With DFT (PBEsol), we obtain for TlCu$_2$Lu [Fm$\bar{3}$m] a density of states within about 0.2 eV of the Fermi energy of 0.302 states/eV per atom, an average Fermi velocity of 8.050 10⁵ m/s, a Voigt–Reuss–Hill shear modulus of 39.71 GPa, a Hill Young's modulus E$_H$ of 105.2 GPa, an elastic constant C$_{11}$ of 130.3 GPa and an elastic constant C$_{12}$ of 84.95 GPa.
With MACE-MPA-0 (machine-learned potential), we obtain for TaAlCSi [R3m] a lowest zone-center optical phonon frequency (negative if imaginary) of 109.3 cm-1.
In the lab, unstrained MgSiP2 (chalcopyrite, I-42d) shows a band gap of 2.34 eV (UV-vis-NIR transmittance). With PBE+D3, we obtain for chalcopyrite MgSiP$_2$ [I$\bar{4}$2d] ((001)-plane biaxial strain: -1.5%) a computed minimum direct energy gap of 1.547 eV.
Calculations on HgCsAs$_3$O$_6$ [R3] with DFT-LDA yield an average volume per atom of 19.0 Å3/atom.